First-principles data

Co4P4Se3S (space group R3) / LDA+U / electron effective mass: 2.40 m_e
LuPdCuSn (space group F-43m) / HSE06 hybrid DFT / electronic density of states near the Fermi level (within about 0.2 eV): 0.238 states/eV per atom / mean magnitude of the group velocity on the Fermi surface: 7.850 10⁵ m/s / Hill shear modulus: 31.29 GPa / E_VRH: 85.66 GPa / elastic stiffness constant C11: 129.2 GPa / elastic stiffness constant C12: 98.77 GPa
K2AcLaTe4 (space group P2/m) / r2SCAN meta-GGA / lowest q = 0 optical phonon frequency ν_opt (minus sign if imaginary): 42.15 cm⁻¹ / ε_∞ (isotropic average): 5.358 / directionally averaged long-wavelength refractive index: 2.315
GaAl2Sb3 (space group P3m1) / HSE06 hybrid DFT / theoretical minimum direct band gap: 1.270 eV
AuCoSe2 (space group P6_3/mmc), on the lattice of AuCoS2 / DFT (PBEsol) / lowest q = 0 optical phonon frequency ν_opt (minus sign if imaginary): -33.38 cm⁻¹
Co2NiAl2 (space group R3m) / r²SCAN+rVV10 / magnetic moment per atom: 0.54 Bohr magnetons per atom
PtMn3B2 (space group Fmm2) / optB86b-vdW / magnetic moment per atom: 1.08 Bohr magnetons per atom
RuCo4Al5 (space group P4/mmm) / HSE12 / theoretical band-gap energy: 0.00 eV
CsRb2InBr4 (space group P2/m) / DFT (PBEsol) / Hill shear modulus: 6.46 GPa / E_VRH: 16.97 GPa / ν_H: 0.314 / polycrystalline P-wave velocity: 2.497 km s⁻¹ / transverse sound velocity v_t of the polycrystalline aggregate: 1.302 km s⁻¹
Zr4RuCu (space group Cmmm) / DFT-LDA / electronic density of states near the Fermi level (within about 0.2 eV): 0.664 states/eV per atom
InCu2Sn4 (space group R-3m) / PET-OMAD-S (machine-learned potential) (remark: without LO-TO splitting) / highest Γ-point phonon frequency: 155 cm⁻¹
monoclinic Cu2GeS3, +0.8% uniaxial strain along [001] / DFT (PBEsol) / strain energy: 0.335 meV/atom / stress along the uniaxial loading direction (positive for tension): 0.752 GPa
MgZnTe2 (space group Pmc21), -2.4% biaxial strain in the (100) plane / r2SCAN meta-GGA / lowest q = 0 optical phonon frequency ν_opt (minus sign if imaginary): 38.41 cm⁻¹ / ε_∞ (isotropic average): 6.197 / directionally averaged long-wavelength refractive index: 2.489
InGa3PSb3 (space group Cm) / r2SCAN meta-GGA (remark: without LO-TO splitting) / highest Γ-point phonon frequency: 246 cm⁻¹
Rb2LaYO4 (space group P2/m) / SevenNet-0 (machine-learned potential) / average volume per atom: 18.8 A^3/atom
Zr6Ga2Al (space group P-62m) / PET-OMAD-S (machine-learned potential) / average volume per atom: 20.3 A^3/atom
MgCdZnS3 (space group Cm) / HSE06 hybrid DFT / average volume per atom: 22.6 A^3/atom
In3Al3Sb2As4 (space group P3m1), at 3 GPa / r2SCAN meta-GGA / average volume per atom: 26.5 A^3/atom
Cu2SiS3 (space group Cmc21), -3% biaxial strain in the (001) plane / PBE0-1/3 / average volume per atom: 17.1 A^3/atom
Cs4BeP2 (space group R-3m) / DFT (PBEsol) / incompressibility: 16 GPa
W2Nb2Si3Ge (space group Pm) / HISS / theoretical band-gap energy: 0.00 eV
ω-Fe / HSE03 / average volume per atom: 13.0 A^3/atom; vs measured: Fe (Im-3m): volume 11.64 Å³/atom (10 K, diffraction)
MgCaPt2Al2 (space group P-3m1) / r2SCAN meta-GGA / electronic density of states near the Fermi level (within about 0.2 eV): 0.376 states/eV per atom / orientationally averaged unscreened plasma frequency: 5.845 eV / basal-plane Drude plasma energy ħω_p: 6.515 eV / intraband plasma frequency ω_p (E ∥ c): 4.196 eV / ρ_0λ averaged over transport directions: 11.99 10⁻¹⁶ Ω m² / in-plane ρλ product: 10.26 10⁻¹⁶ Ω m²
Ba4O3F2 (space group C2/m) / r2SCAN meta-GGA / Ba-site bond length averaged over the 6 nearest neighbours: 2.713 angstrom
brownmillerite Sr2In2O5 (space group Ima2), +0.8% uniaxial strain along [100] / r²SCAN+D3(BJ)+SOC / strain energy: 0.325 meV/atom / stress along the uniaxial loading direction (positive for tension): 0.842 GPa
Ca2OS (space group R-3m) / DFT (PBEsol) (remark: without LO-TO splitting) / highest Γ-point phonon frequency: 351 cm⁻¹
Ag2HOCl (space group P4mm) / rVV10 / ΔE_f: -0.55 eV atom⁻¹
Ti3VC2 (space group R-3m) / MACE-MPA-0 (machine-learned potential) / incompressibility: 143 GPa
Be2PdO4 (space group Cmmm) / SCAN+rVV10 / directionally averaged hole effective mass (harmonic mean): 2.021 m_e
SnGe4C (space group I-4m2), at 3 GPa / DFT-LDA / average volume per atom: 18.9 A^3/atom
Sc2YAlN4 (space group P4mm) / r2SCAN meta-GGA / average volume per atom: 11.8 A^3/atom
AlNb2W3 (space group P4/mmm) / HSE06 hybrid DFT / lowest q = 0 optical phonon frequency ν_opt (minus sign if imaginary): 87.18 cm⁻¹